Computed values

NiPS3 in C2/m, +3% equibiaxial strain in (001), other strain components zero; vdW-DF-cx; theoretical minimum direct band gap 0.647 eV [measured: unstrained NiPS3 (C2/m): band gap = 1.6 eV]
ordered In0.5Ga0.5N in P3m1, (0001) in-plane biaxial strain of -2%; HSE06@PBE; theoretical minimum direct band gap 1.346 eV [measured: In0.5Ga0.5N (alloy, wurtzite, P63mc): band gap = 1.75 eV (film, 295 K, optical absorption)]
6H-ZnS in P63mc, -1.5% uniaxial strain along [0001]; HSE06@PBE; theoretical minimum direct band gap 3.176 eV [measured: unstrained ZnS (6H, P63mc): band gap = 3.84 eV]
MgZnSi2N4 in P21, -3% [001] uniaxial strain; HSE06@PBE; theoretical minimum direct band gap 5.290 eV
HfSn2S5Se, two-dimensional crystal, biaxial strain ε∥ = +0.75%; SCAN; theoretical minimum direct band gap 1.549 eV
pre-perovskite PbTiO3 in I4/m, +2% [001] uniaxial strain; HSE06; theoretical minimum direct band gap 3.579 eV
GaAs, shear strain of +4.5% between the [110] and [001] directions; HSE06@PBE; theoretical minimum direct band gap 1.014 eV [measured: unstrained GaAs (zincblende, F-43m): band gap = 1.43 eV]
beta-NaS in P63/mmc; GW (G₀W₀@PBE); theoretical minimum direct band gap 2.872 eV
Bi2Te2Se, sheet; LDA (VWN); theoretical minimum direct band gap 1.147 eV
CSi2O6 in C222; HSEsol; theoretical minimum direct band gap 7.913 eV
AlB7N8 in Amm2; HSE06@PBE; theoretical minimum direct band gap 4.597 eV
ordered Sc0.5Al0.5N in P3m1; PBEsol; theoretical minimum direct band gap 3.285 eV
NaLiNb2O6 in R3; mBJ; theoretical minimum direct band gap 3.939 eV
AlB5N6 in Amm2, at p = 4.5 GPa; LDA; theoretical minimum direct band gap 2.607 eV
cubic LaAlO3, (001) in-plane biaxial strain of -1%; GW (G₀W₀@PBE); theoretical minimum direct band gap 4.795 eV [measured: unstrained LaAlO3 (R-3c): band gap = 5.6 eV (single crystal, optical measurement)]
cubic La2O3 in Ia-3; PBEsol; theoretical minimum direct band gap 3.570 eV [measured: La2O3 (C-form, Ia-3): optical gap = 5.6 eV (film, onset of strong absorption, UV absorption edge)]
tetragonal BaTiO3 in P4mm, (110) in-plane biaxial strain of +2%; PBE; theoretical minimum direct band gap 2.227 eV [measured: unstrained BaTiO3 (P4mm): smallest direct gap = 3.05 eV (298 K, optical absorption)]
ScNbO4 in Pmn21; PBE; theoretical minimum direct band gap 2.609 eV [measured: ScNbO4 (P2/c): optical gap = 4.8 eV (from a fit with excitons, not a Tauc plot, at room temperature, by diffuse reflectance, on a powder)]
YAl3B2N6 in Cm; LDA; theoretical minimum direct band gap 0.892 eV
kalsilite (KAlSiO4) in P63; HSE06; theoretical minimum direct band gap 6.447 eV
ordered AlAs0.75Sb0.25 in Cm, (010) in-plane biaxial strain of +0.5%; HSE06@PBE; theoretical minimum direct band gap 1.565 eV
trigonal In2S3 in P-3m1, (0001) in-plane biaxial strain of +1%; LDA (VWN); theoretical minimum direct band gap 0.893 eV [measured: unstrained In2S3 (β, tetragonal, spinel type, I41/amd): smallest direct gap = 2.03 eV]
monoclinic Cu2GeS3, (001) in-plane biaxial strain of -1%; PBEsol; theoretical minimum direct band gap 0.228 eV [measured: unstrained Cu2GeS3 (Cc): band gap = 1.59 eV (exciton photoluminescence)]
InGaAl2Se6 in R3; mBJ; theoretical minimum direct band gap 0.911 eV
PtO2, two-dimensional crystal, biaxial strain ε∥ = +0.8%; LDA; theoretical minimum direct band gap 2.142 eV
ZrTiS3Se in P3m1; HSE06; theoretical minimum direct band gap 0.957 eV
GeSiN2O in P21, +0.75% biaxial strain in the (100) plane; HSEsol; theoretical minimum direct band gap 5.065 eV
NaLiO in I4/mmm; PBE0@PBE; theoretical minimum direct band gap 4.034 eV
BSb, sheet; PBEsol; theoretical minimum direct band gap 0.321 eV
YGa2Al3N6 in Cm; PBE; theoretical minimum direct band gap 2.530 eV
ZnSe; GW (G₀W₀@PBE); theoretical minimum direct band gap 2.091 eV [measured: band gap = 2.7 eV (bulk)]
ordered In0.5Al0.5Sb in R3m; HSE06@PBE; theoretical minimum direct band gap 1.064 eV